Task: estimate the DFT-LDA result for CoCuAl [P3m1].
Answer: magnetic moment 0.4 μB/atom

Q: What does GGA-PBEsol give for InMnNi$_2$ [Fm-3m, No. 225]?
A: The volume is 13 Å³/atom.
When it is measured, the volume is 13.96 Å³/atom (diffraction).

Q: What does r2SCAN meta-GGA give for Br$_2$CsISn perovskite [P4/mmm, No. 123]?
A: The formation energy is -1.4 eV/atom.

Q: What does GGA-PBE give for AlAs$_2$GaIn$_2$Sb$_2$ [P1, No. 1] ((2,2) superlattice)?
A: The volume is 30 Å³/atom.

Task: estimate the GGA-PBEsol result for AsGePSn [Cm, No. 8].
Answer: mean distance from Sn to its 5 nearest neighbours 2.726 Å

Task: estimate the HSE06 hybrid DFT result for a sheet of MoSeTe (two layers, turned 180°, Te over Se) (remark: doubtful).
Answer: ionization potential 5.9 eV

Q: What does GGA-PBEsol give for HfPdSi$_4$TiZr [Pm, No. 6] ((1,1) superlattice)?
A: The formation energy is -0.7 eV/atom.

Task: estimate the PET-OMAD-S+D3(BJ) (machine-learned potential) result for a two-dimensional structure of bismuth sulphide (bilayer, parallel stacking, S over S).
Answer: binding energy of the two layers 0.323 J/m²

Task: estimate the GGA-PBE result for Cd$_2$Se$_2$TeZn [Imm2, No. 44].
Answer: electron effective mass 0.05 m_e

Task: estimate the GGA-PBEsol result for CdSeTeZn [R3m, No. 160].
Answer: electron effective mass 0.07 m_e

Q: What does HSE03 give for a sheet of AsSbSe2Te (two layers, parallel, Se over Se) (remark: doubtful)?
A: The electron affinity is 4.7 eV.

Task: estimate the WC result for AsIn$_6$PSb$_4$ [P3m1, No. 156] ((1,1) superlattice).
Answer: calculated band gap 0.0 eV